DFT results

ordered YGaAl0.5In0.5N3 (P1, triclinic)
functional: HSE06@PBE
calculated band gap: 3.53 eV

AgInTe2 (I-42d), (110) surface, 9.3 Å film
functional: HSE06@PBE
calculated band gap: 1.65 eV
measured: bulk AgInTe2 (I-42d): band gap 1.0 eV

ordered Mg0.5Cd0.5S0.5Se0.5 (R3m, rhombohedral)
functional: HSE
calculated band gap: 2.77 eV

Hf3S5Te, free-standing 2D crystal
functional: PBE0@PBE
calculated band gap: 2.42 eV

vacancy-ordered double perovskite rubidium hexachloropalladate, (111) facet, 17.1 Å film
functional: HSEsol
calculated band gap: 2.44 eV

lead metaantimonate (PbSb2O6) (P-31m, trigonal)
functional: DFT-LDA
calculated band gap: 1.56 eV
measured: optical gap 3.54 eV (taking the edge as indirect, at an unstated temperature, by diffuse reflectance, on a powder)

matlockite-type BrFSr (P4/nmm, tetragonal), (100) facet, 8.3 Å film
functional: PBE0@PBE
calculated band gap: 6.12 eV

In2PSb (R3m), (11-20) surface, 6.7 Å film
functional: DFT-LDA
calculated band gap: 0.24 eV

molybdenum diphosphide (MoP2) (Cmc21, orthorhombic), (010) facet, 5.6 Å film
functional: WC
calculated band gap: 0.00 eV
measured: bulk MoP2 (orthorhombic Cmc21): band gap 0 eV (metallic, no gap)

aluminum antimonide (AlSb) (F-43m, cubic), (110) facet, 10.9 Å film
functional: GGA-PBE
calculated band gap: 0.50 eV
measured: bulk AlSb (zincblende, F-43m): band gap 1.62 eV

Bi2O2S (I4/mmm)
functional: PBE+D3(BJ)
calculated band gap: 0.84 eV

BiS3Sb, free-standing 2D crystal
functional: HSE06@PBE
calculated band gap: 1.19 eV

CdCo2Si (P4/mmm, tetragonal), (110) facet, 5.9 Å film
functional: GGA-PBE
calculated band gap: 0.00 eV

ordered Cs0.5Rb0.5CdBr3 (Fm-3m, cubic)
functional: HSE06@PBE
calculated band gap: 1.80 eV

ordered ZnSnAs1.5P0.5 (C2, monoclinic)
functional: optB86b-vdW
remark: doubtful: the gap is so narrow that the bands may be crossed or inverted
calculated band gap: 0.07 eV

zinc-blende gallium arsenide, (110) facet, 8.0 Å film
functional: HSE
calculated band gap: 1.67 eV
measured: bulk GaAs (F-43m): band gap 1.42 eV (298 K, direct)

GeSc2SeTe3 (Imm2, orthorhombic), (100) facet, 5.8 Å film
functional: DFT-LDA
calculated band gap: 0.86 eV

ordered Al0.75In0.25N (Pmmm, orthorhombic)
functional: GW (G₀W₀@PBE)
calculated band gap: 3.70 eV

N2ScY (P4/mmm, tetragonal), (110) facet, 7.1 Å film
functional: HSE
calculated band gap: 1.16 eV

2H-tin disulfide, free-standing 2D crystal, 3 layers
functional: PBE+D3(BJ)
calculated band gap: 1.47 eV
measured: SnS2 (P-3m1): band gap 2.27 eV (monolayer)

ordered In0.75Ga0.25Se0.5S0.5 (Pm, monoclinic)
functional: HSE06+D3(BJ)-ATM
calculated band gap: 1.32 eV

ordered MgS0.8Se0.2 (R3m, rhombohedral)
functional: PBE+D3(BJ)
calculated band gap: 2.58 eV

ordered Ge0.5Sn0.5Si2N4 (Pm, monoclinic)
functional: HSE06@PBE
calculated band gap: 4.21 eV

norsethite BaC2MgO6 (R-3m, rhombohedral)
functional: r²SCAN
calculated band gap: 4.68 eV